La$_{5}$Rh$_{3}$Al$_{2}$ (#199) by r2SCAN → electric field gradient V$_{zz}$ at Rh 16.9 ×10²¹ V/m², EFG asymmetry parameter η at the Rh site 0.75, electric field gradient V$_{zz}$ at Al 1.74 ×10²¹ V/m², EFG asymmetry parameter η at the Al site 0.00, Al quadrupolar coupling magnitude 6.18 MHz, highest ν$_{NQR}$(Al) 1.86 MHz
LaScAu4Zn2 (R-3m) by r2SCAN → La 5d orbital occupancy per atom 2.4, centroid of the occupied La 5d PDOS (E$_{F}$ = 0) -2.49 eV, La 4f orbital occupancy per atom 0.2, centroid of the occupied La 4f PDOS (E$_{F}$ = 0) -2.36 eV, Sc 3d orbital occupancy per atom 2.0, centroid of the occupied Sc 3d PDOS (E$_{F}$ = 0) -2.83 eV
VPt$_{6}$In (#123) by r2SCAN → bulk modulus B$_{0}$ 234 GPa
CsTbBeSe$_{3}$ (#63) by HSE06 (remark: 4f levels left out) → calculated E$_{g}$ 2.87 eV
beta-Li$_{2}$TiO$_{3}$ (#15) by r²SCAN shifted to the HSE06 gap → refractive index n (λ → ∞) 2.06, optical dielectric constant 4.23, real refractive index (589 nm) 2.11, optical birefringence (λ → ∞) 0.117, birefringence value (Δn) at λ = 589 nm 0.132, Abbe number (ν$_{d}$) 27
HfZrAl$_{2}$ (#38) by r2SCAN → volume-normalized absorption cross section of a small nanosphere in water (400–700 nm) 15 μm²/μm³, volume-normalized absorption cross section of a small nanosphere in water (700–1350 nm) 6.2 μm²/μm³
Eu$_{3}$GaP$_{3}$ (#64) by r²SCAN+rVV10 → average volume per atom 24.3 Å³ per atom [measured: volume = 25.75 Å³/atom (diffraction)]
PdSn$_{6}$Bi$_{2}$ (#189) by r²SCAN+rVV10 → ρλ along the worst axis 19.2 ×10⁻¹⁶ Ω m²
MgAg$_{2}$Ga$_{5}$ (#55) by r2SCAN → L* value 92, CIE 1976 a* coordinate 0.00, yellowness (b*) 0.00, CIE 1976 a,b chroma 0.00
ZrGaSi (#63) by r2SCAN → unscreened Drude plasma energy 4.76 eV, minimum Drude plasma frequency over polarization directions 3.87 eV, energy of the lowest plasmon mode 17.06 eV, fraction of incident sunlight absorbed by an opaque specimen 46 %, light transmittance τ$_{v}$ of a 10 nm layer 20 %, energy width ΔE of the hyperbolic window 0.00 eV
Zn$_{2}$NiSeO$_{6}$ (#15) by r²SCAN+U → average volume of zinc atoms by Bader partitioning 10.2 Å3, average volume of nickel atoms by Bader partitioning 8.7 Å3, average volume of selenium atoms by Bader partitioning 6.4 Å3, average volume of oxygen atoms by Bader partitioning 11.6 Å3
RbPbPaO5 (C2/c) by r2SCAN → electron density-of-states effective mass 0.95 m₀, effective conduction band density of states (300 K) 2.3e+19 per cm³, energy separation to the next conduction band 0.78 eV, valence-band hole effective mass 1.6 m₀, hole density-of-states effective mass 2.9 m₀, valence-band effective DOS at 300 K 1.2e+20 per cm³